DFT results

Formula, Symmetry, Case, expt., Method, Remark, Result
monoclinic Cs2O7U2, "C2/m, no. 12", "+2.25% (001) biaxial strain, out-of-plane dimension fixed", -, B3PW91, -, computed minimum vertical band gap 3.746 eV
Pt3Au5, Cmmm, -, -, DFT (PBEsol), doubtful, average DOS within approximately ±0.2 eV of the Fermi level 0.524 states/eV per atom
orthorhombic AuCa2In4Li, "Amm2, no. 38", -, -, PET-OMat-S (machine-learned potential), -, G_H 19.37 GPa; E_VRH 50.36 GPa; ν (Hill average) 0.300; v_L (polycrystal) 3.288 km s⁻¹; shear sound speed (polycrystalline) 1.757 km s⁻¹; θ_D from the mean sound velocity 200.9 K
orthorhombic Ga2Ni2Y, "Fddd, no. 70", -, -, DFT (PBEsol), -, V/N 16 Å³/atom
orthorhombic CH3SiNO, "Pnma, no. 62", pressure: 4 GPa, -, r²SCAN+D3(BJ), without LO-TO splitting, highest phonon wavenumber at q = 0 (without LO–TO splitting) 2385 cm⁻¹
tetragonal Cr2GaRu3, "P4/mmm, no. 123", -, -, DFT (PBEsol), -, μ_orb of the most magnetic element 0.018 μB; ν (Hill average) 0.308; v_L (polycrystal) 6.175 km s⁻¹; shear sound speed (polycrystalline) 3.255 km s⁻¹; θ_D from the mean sound velocity 462.1 K
tetragonal Ba4SSb2, "I4/mmm, no. 139", -, -, DFT-LDA, -, average electron effective mass 0.35 m₀
monoclinic FeNbO4, P2/c, -1% biaxial strain in the (001) plane, -, DFT (PBEsol), -, total magnetic moment per atom 0.8 Bohr magnetons per atom
6H-SZn, "P6_3mc, no. 186", -, "SZn (10-layer polytype, P63mc): volume 19.76 Å³/atom (diffraction)", vdW-DF, -, V/N 22 Å³/atom
SeO2, P42/mbc, +6.75% shear strain between [110] and [001], -, HSE06+D3(BJ), -, computed minimum vertical band gap 5.256 eV; 50th-percentile optical transition energy 8.547 eV
post-aragonite CCaO3, "Pmmn, no. 59", -, -, DFT (PBEsol), -, computed minimum vertical band gap 4.331 eV
tetragonal Au6CrIn, "P4/mmm, no. 123", ferromagnetic, -, DFT (r2SCAN), -, unit cell dimension a 4.157 Å; lattice constant c 8.241 Å; crystal density 15.73 g/cc; average nearest-neighbor distance ⟨d_NN⟩ 2.895 Å